NbVO$_{5}$ (niobium vanadium oxide) (Cm, no. 8) by LAK -> calculated electronic band gap 2.16 eV
Ti$_{3}$Nb$_{3}$SnSb (titanium niobium tin antimonide) (R3, no. 146) by GGA-PBEsol -> calculated electronic band gap 0.00 eV
Co5O8 (F-43m) by LDA -> calculated electronic band gap 0.00 eV
HfSn$_{3}$S$_{8}$ (hafnium tin sulfide), nanosheet by LDA -> calculated electronic band gap 0.64 eV
Hf$_{2}$CTe$_{2}$ (I4/mmm, no. 139) by PBE+D3(BJ) -> calculated electronic band gap 0.00 eV
TaNb$_{3}$As$_{2}$Bi$_{2}$ (Cm, no. 8) by GGA-PBEsol -> calculated electronic band gap 0.00 eV
Zn3In2S6 (P3m1) by r²SCAN -> calculated electronic band gap 0.37 eV [experiment: band gap 2.8 eV (optical absorption)]
BiSbTe$_{3}$, nanosheet, -3% biaxial strain in its plane by HSE06@PBE (remark: doubtful: the step to a band edge, which was taken from another method's bands, may not hold here) -> calculated electronic band gap 1.32 eV